Compound, Space group, Functional, Remark, Formation energy from the elements [eV/atom], observed
ZrTe2, P63/mmc, PET-MAD-S 1.6 (machine-learned potential), doubtful: it includes the strain energy of another functional's geometry, -0.94, "ZrTe2 (P-3m1): formation enthalpy = -294.1 kJ/mol (powder, 298.15 K, fluorine combustion calorimetry)"